We ran r2SCAN on ilmenite-type MgGeO3 (R-3) (remark: without LO-TO splitting) and found that its top zone-centre optical mode is 714 cm-1. In experiments on it, the highest zone-centre phonon is 719 cm⁻¹ (powder, 293 K, Raman spectroscopy).
We ran PET-OMAD-S (machine-learned potential) on Ga2Al2B3As7 (I-4m2) (remark: without LO-TO splitting) and found that its top zone-centre optical mode is 588 cm-1.
When K<sub>2</sub>CsCl<sub>3</sub> (P-3m1) (lattice fixed to that of CsK<sub>2</sub>Br<sub>3</sub>) is calculated with r2SCAN (remark: without LO-TO splitting), the top zone-centre optical mode is 150 cm-1.
When HgCd<sub>3</sub>S<sub>3</sub>Te (Pmm2) is calculated with PET-MAD-S 1.6 (machine-learned potential) (remark: without LO-TO splitting), the top zone-centre optical mode is 269 cm-1.
We ran GFN1-xTB (tight binding) on TiSi<sub>4</sub>C<sub>5</sub> (I-4m2) (remark: without LO-TO splitting) and found that its top zone-centre optical mode is 770 cm-1.
When magnesium selenide (P4<sub>2</sub>/mnm) (at 1.5 GPa) is calculated with r2SCAN (remark: without LO-TO splitting), the top zone-centre optical mode is 327 cm-1.
When SrCaCu2 (Amm2) is calculated with PET-OMat-S (machine-learned potential) (remark: without LO-TO splitting), the top zone-centre optical mode is 170 cm-1.
We ran r2SCAN on Bi<sub>3</sub>Sr<sub>6</sub>IBr<sub>2</sub> (C2/m) (+3% (001) biaxial strain) (remark: without LO-TO splitting) and found that its top zone-centre optical mode is 128 cm-1.
When CsFrAt<sub>2</sub> (P4/mmm) (-1.6% (001) biaxial strain) is calculated with r2SCAN (remark: without LO-TO splitting), the top zone-centre optical mode is 56 cm-1.
When Zn<sub>2</sub>AgLu (Fm-3m) is calculated with PET-OMat-S (machine-learned potential) (remark: without LO-TO splitting), the top zone-centre optical mode is 164 cm-1.
We ran r2SCAN+D4 on potassium hexafluorobromate (R-3) (lattice fixed to that of KClF<sub>6</sub>) (remark: without LO-TO splitting) and found that its top zone-centre optical mode is 569 cm-1. In experiments on unstrained KBrF6 (R-3), the highest zone-centre phonon is 566 cm⁻¹ (powder, Raman spectroscopy at room temperature).
When AlB<sub>2</sub>N<sub>3</sub> (Imm2) (at 8 GPa) is calculated with PBEsol (remark: without LO-TO splitting), the top zone-centre optical mode is 974 cm-1.
We ran r2SCAN on Hf4Au4InGa3 (P-43m) (at 4 GPa) (remark: without LO-TO splitting) and found that its top zone-centre optical mode is 204 cm-1.
When B19 AuTi (Pmma) ((001) plane strained biaxially by +1.5%, remaining dimensions unchanged) is calculated with PET-OMat-S (machine-learned potential) (remark: without LO-TO splitting), the top zone-centre optical mode is 180 cm-1.
When InAgCu<sub>3</sub> (Cm) (at 5 GPa) is calculated with PBEsol (remark: without LO-TO splitting), the top zone-centre optical mode is 217 cm-1.
When Al<sub>3</sub>P<sub>2</sub>As (Imm2) is calculated with r2SCAN (remark: without LO-TO splitting), the top zone-centre optical mode is 438 cm-1.
When Al<sub>4</sub>Sb<sub>3</sub>As (R-3m) (at 6 GPa) is calculated with PET-MAD-S 1.6 (machine-learned potential) (remark: without LO-TO splitting), the top zone-centre optical mode is 301 cm-1.
We ran MACE-MPA-0 (machine-learned potential) on SrHfO3 (Cmcm) (remark: without LO-TO splitting) and found that its top zone-centre optical mode is 718 cm-1.
When Al<sub>2</sub>GaYN<sub>4</sub> (Pmm2) (+2.4% uniaxial deformation along [010]) is calculated with r2SCAN+D3(BJ)-ATM (remark: without LO-TO splitting), the top zone-centre optical mode is 731 cm-1.
We ran HSE12 on GeTiO<sub>4</sub> (Cc) (+1% (100) biaxial strain) (remark: without LO-TO splitting) and found that its top zone-centre optical mode is 1069 cm-1.
When Li<sub>3</sub>Ba<sub>2</sub>Ge (R-3m) (lattice fixed to that of Ba<sub>2</sub>Mg<sub>3</sub>Ge) is calculated with r2SCAN (remark: without LO-TO splitting), the top zone-centre optical mode is 301 cm-1.
We ran PBEsol on Ti2Cr (Cmcm) (-0.5% biaxial strain in the (001) plane) (remark: without LO-TO splitting) and found that its top zone-centre optical mode is 275 cm-1.
When Al<sub>2</sub>In<sub>3</sub>P<sub>3</sub>As<sub>2</sub> (Imm2) (-2% (001) biaxial strain) is calculated with GFN1-xTB (tight binding) (remark: without LO-TO splitting), the top zone-centre optical mode is 405 cm-1.
When wurtzite indium phosphide (+3% shear, axes [11-20] and [0001]) is calculated with GFN1-xTB (tight binding) (remark: without LO-TO splitting), the top zone-centre optical mode is 337 cm-1. In experiments on unstrained InP (zinc blende, F-43m), the highest zone-centre phonon is 302 cm⁻¹ (confocal micro-Raman).